Simulation summary

crystal & symmetry & system & theory & remark & result & experimental value \\
\hline
ordered ZnS$_{0.5}$Te$_{0.5}$ & P3m1 & at 1 GPa & PET-OMat-S+D3(BJ) (machine-learned potential) & - & average lattice thermal conductivity at 300 K 7.191 W m-1 K-1; lattice thermal conductivity κ$_{⊥}$ (normal to c) at 300 K 7.733 W m-1 K-1; c-axis lattice thermal conductivity at 300 K 6.107 W m-1 K-1; Tr(κ$_{L}$)/3 at 300 K with zero isotopic mass variance 7.413 W m-1 K-1 & - \\
rocksalt SrO & Fm$\bar{3}$m & +0.5% biaxial strain in the (111) plane & PBEsol & without LO-TO splitting & highest-frequency Γ mode without LO–TO splitting 202 cm-1 & unstrained SrO (Fm-3m): highest zone-centre phonon 224 cm⁻¹ \\
Ga$_{2}$AlN$_{3}$ & P3m1 & - & rSCAN & - & harmonic mean of the directional hole effective masses 0.486 m_0 & - \\
body-centered tetragonal Sn & I4/mmm & - & PBEsol & - & ω$_{max}$(Γ) of the simulation cell 109.5 cm-1 & - \\
B2 IrAl & Pm-3m & - & rev-vdW-DF2 & doubtful & density of electronic states g(E) within roughly 0.2 eV on either side of the Fermi level 0.285 states/eV per atom & - \\
Cd$_{2}$MgS$_{3}$ & Imm2 & - & PBEsol & - & bulk modulus B$_{0}$ 60 GPa & - \\
rutile-type RhO$_{2}$ & - & -4.5% biaxial strain in the (110) plane & r2SCAN & - & atomic volume 9.7 Å3/atom & - \\
LaAg$_{3}$B$_{2}$ & P6/mmm & on the lattice of LaRh3B2 & PBE & - & density of electronic states g(E) within roughly 0.2 eV on either side of the Fermi level 0.491 states/eV per atom & - \\
Na$_{2}$HgO$_{2}$ & I4/mmm & -1.5% biaxial strain in the (001) plane & PBEsol & - & a 3.357 Å; c-axis length 13.36 Å; ρ 6.143 g/cm³; average nearest-neighbor distance ⟨d$_{NN}$⟩ 2.126 Å; strain along the (001) plane normal 0.416 % & unstrained Na2HgO2 (I4/mmm): a = 3.413, c = 13.3 Å (diffraction) \\
alpha-Ti & - & - & PBE & - & C$_{13}$ 76.87 GPa; C$_{33}$ 191.1 GPa; C$_{44}$ 43.24 GPa; ν (Hill average) 0.324; aggregate compressional wave velocity V$_{P}$ 6.159 km s⁻¹; transverse sound velocity v$_{t}$ of the polycrystalline aggregate 3.140 km s⁻¹ & C13 68 GPa (hcp, single crystal, 73 K), C33 181 GPa (hcp alpha, single crystal, ultrasonic), C44 47 GPa (hcp alpha, single crystal, ultrasonic), Poisson's ratio 0.33 (α (hcp), 293 K), longitudinal speed of sound 6070 m/s (298 K), transverse speed of sound 3.12 km/s \\
rock-salt LaP & Fm-3m & - & PBEsol & - & atomic volume 26.7 Å3/atom & volume 27.34 Å³/atom (diffraction) \\
Ga2AlPSb2 & I-4m2 & - & PBEsol & - & transverse sound velocity v$_{t}$ of the polycrystalline aggregate 2.690 km s⁻¹; Debye temperature derived from elastic moduli 301.3 K & - \\
K4IF3 & Pm-3m & - & PBE+D3(BJ) & - & harmonic mean of the directional hole effective masses 1.481 m_0; Hill shear modulus 11.86 GPa; Hill Young's modulus E$_{H}$ 30.08 GPa; ω$_{max}$(Γ) of the simulation cell 262.3 cm-1; ν (Hill average) 0.268; aggregate compressional wave velocity V$_{P}$ 3.878 km s⁻¹ & - \\
AuAg$_{2}$Pd & P$\bar{6}$m2 & - & PBEsol & - & Hill shear modulus 42.04 GPa; Hill Young's modulus E$_{H}$ 115.5 GPa; C$_{11}$ 210.7 GPa; C$_{12}$ 133.8 GPa; C$_{13}$ 107.9 GPa; C$_{33}$ 243.7 GPa & - \\
mixed-valence perovskite CsAuI$_{3}$ & - & - & r2SCAN+D4 & - & effective mass of electrons 0.15 m_0 & - \\
Al$_{3}$P$_{2}$N & P3m1 & - & LDA & - & C$_{44}$ 43.86 GPa; ν (Hill average) 0.296; empirical Vickers hardness estimate 7.613 GPa; aggregate compressional wave velocity V$_{P}$ 8.121 km s⁻¹; transverse sound velocity v$_{t}$ of the polycrystalline aggregate 4.373 km s⁻¹; Debye temperature derived from elastic moduli 571.3 K & - \\